First-principles data

[rev-vdW-DF2] Ge2OS in P-4m2: volume = 18.1 Å³ per atom
[GGA-PBE] Y-Ti-Zr compound YTiZr2 in P3m1, no. 156, (0001)-plane biaxial strain: -0.5%: volume = 23.6 Å³ per atom
[GGA-PBEsol] TiPt2PdSi4 in Pm: computed band gap = 0.00 eV
[GGA-PBEsol] TlCl (thallium chloride) in Cmcm, no. 63, (100) biaxial strain, ε∥ = +1%, ε⊥ = 0: static k value = 24.2 [observed: unstrained TlCl (phase not stated): static permittivity = 31.9 (at 1 MHz)]
[DFT-LDA] CuPt-ordered Ga0.5Al0.5As, -0.75% uniaxial strain parallel to [0001]: computed smallest direct gap = 0.825 eV
[r²SCAN] Ir2CoNi5Si8 (iridium cobalt nickel silicide) in Pm, no. 6, at 6 GPa: near-Fermi-level density of states (DOS, window half-width ≈ 0.4 eV) = 0.291 states/eV per atom
[GGA-PBE] AlSb (aluminum antimonide) in F-43m, no. 216, (001)-plane biaxial strain: +1% (remark: without LO-TO splitting): maximum zone-center phonon frequency (no LO-TO splitting) = 299 1/cm [observed: unstrained AlSb (F-43m): highest zone-centre phonon = 319 cm⁻¹ (infrared reststrahlen reflectivity)]
[GGA-PBE] thortveitite-type Mn2P2O7, (100)-plane biaxial strain: -1%: computed band gap = 1.57 eV
[GGA-PBE] ordered CsCdCl1.5Br1.5 in P-6m2, no. 187 (remark: without LO-TO splitting): maximum zone-center phonon frequency (no LO-TO splitting) = 224 1/cm
[MACE-MPA-0 (machine-learned potential)] Fe2CoMnB2 (iron cobalt manganese boride) in Fmm2, no. 42: bulk modulus = 174 GPa
[GGA-PBE] ZrO2 (zirconium oxide) in P42/nmc, no. 137, (001)-plane biaxial strain: -3%: lattice strain Δd/d0 of the (001) planes = 1.571 %
[PET-OMAD-S (machine-learned potential)] BiVO4 (bismuth vanadium oxide) in Cmmm, no. 65: wavenumber of the lowest-lying optical phonon at the Brillouin zone centre (negative if imaginary) = -376.9 1/cm
[DFT-LDA] GaSe (gallium selenide) in P63/mmc, no. 194, (11-20)-plane biaxial strain: +2%: near-Fermi-level density of states (DOS, window half-width ≈ 0.2 eV) = 0.281 states/eV per atom, energy difference ΔE with respect to the unstrained lattice = 6.970 meV per atom, ⟨σ∥⟩ (tension positive) = 3.004 GPa
[GGA-PBEsol] K2NiF4-type Sr2ZrO4, -2.4% axial strain along [001] at fixed cross-section: energy difference ΔE with respect to the unstrained lattice = 7.231 meV per atom, uniaxial stress (tension positive) = -6.343 GPa
[GGA-PBEsol] TiO2 (titanium oxide) in Pnma, no. 62: computed band gap = 3.09 eV [observed: TiO2 (anatase, I41/amd): band gap = 3.2 eV]
[r2SCAN+SOC] ordered Hf0.5Zr0.5Se5, two-dimensional structure, in-plane strain: +1%, biaxial: ionization energy = 5.40 eV
[GGA-PBEsol] ordered ZnS0.8Se0.2 in R3m, no. 160: computed smallest direct gap = 1.557 eV
[PBE0] 6H-SiC in P63mc, no. 186: computed band gap = 3.71 eV [observed: band gap = 3.02 eV (6H, indirect)]
[PET-MAD-S 1.6 (machine-learned potential)] VNb2TaSi4 in Pmm2 (remark: doubtful: it relaxed to a cell whose proportions differ from the given one's by over 8%): wavenumber of the lowest-lying optical phonon at the Brillouin zone centre (negative if imaginary) = -55.05 1/cm
[GGA-PBE] Y3Sc2InN6 (yttrium scandium indium nitride) in P3m1, no. 156: ΔEf = -1.42 eV atom⁻¹
[DFT-LDA] Sr2NbTiO6 (strontium niobium titanium oxide) in P4/mmm, no. 123, applied [110]–[001] shear of +4.5%: mean NN distance = 2.099 angstrom, shortest center-to-vertex distance in the O coordination polyhedron = 1.947 angstrom, distance from oxygen to the furthest atom in its first coordination sphere = 1.980 angstrom
[AM05+SOC] β1-ZnPd: near-Fermi-level density of states (DOS, window half-width ≈ 0.2 eV) = 0.221 states/eV per atom, mean Fermi velocity ⟨vF⟩ = 11.09 10⁵ m/s
[rigid-ion Morse (force field)] ZrSi3O8 in P-4m2, -1.5% biaxial strain in the (001) plane: volume = 20.2 Å³ per atom
[GGA-PBE] zinc-blende GaP in F-43m (remark: without LO-TO splitting): maximum zone-center phonon frequency (no LO-TO splitting) = 343 1/cm [observed: highest zone-centre phonon = 366 cm⁻¹ (300 K, infrared reflectivity)]
[r²SCAN] NaBiTi2O6 in P4mm (remark: doubtful: it relaxed to a cell whose proportions differ from the given one's by over 8%): harmonic average of the effective mass of holes over crystal directions = 1.536 m0
[PBE+U] La2FeO4 in Cmce: unit-cell edge length a = 5.505 angstrom, cell length b = 12.51 angstrom, unit-cell parameter c = 5.901 angstrom
[GGA-PBEsol] GdYGe2 (gadolinium yttrium germanide) in Amm2, no. 38, (100)-plane biaxial strain: +0.5%: near-Fermi-level density of states (DOS, window half-width ≈ 0.2 eV) = 0.567 states/eV per atom, mean Fermi velocity ⟨vF⟩ = 4.022 10⁵ m/s, degree of spin polarisation around EF = -12.67 %, maximum spin magnetic moment on a single atom = 6.998 Bohr magnetons, energy difference ΔE with respect to the unstrained lattice = 0.587 meV per atom, ⟨σ∥⟩ (tension positive) = 0.878 GPa
[PET-MAD-S 1.6 (machine-learned potential)] δ3-MoN, +2.25% uniaxial strain parallel to [0001]: volume = 10.1 Å³ per atom [observed: unstrained MoN (P63mc): volume = 10.01 Å³/atom (diffraction)]
[GLLB-SC] Ba3S2Se in P-6m2, no. 187: harmonic average of the effective mass of holes over crystal directions = 1.075 m0
[GGA-PBE] Sr2ZrTiO6 in P4/mmm: unit-cell edge length a = 5.720 angstrom, unit-cell parameter c = 4.078 angstrom, calculated density = 5.107 g/cc, mean NN distance = 2.165 angstrom, d_min(Ti–any atom) = 1.964 angstrom
[GGA-PBEsol] willemite-II Si3N4 (remark: without LO-TO splitting): maximum zone-center phonon frequency (no LO-TO splitting) = 921 1/cm [observed: Si3N4 (P63/m): highest zone-centre phonon = 1047 cm⁻¹ (Raman)]
[PET-OMat-S (machine-learned potential)] HNiS2 in Cmcm, no. 63: volume = 14.3 Å³ per atom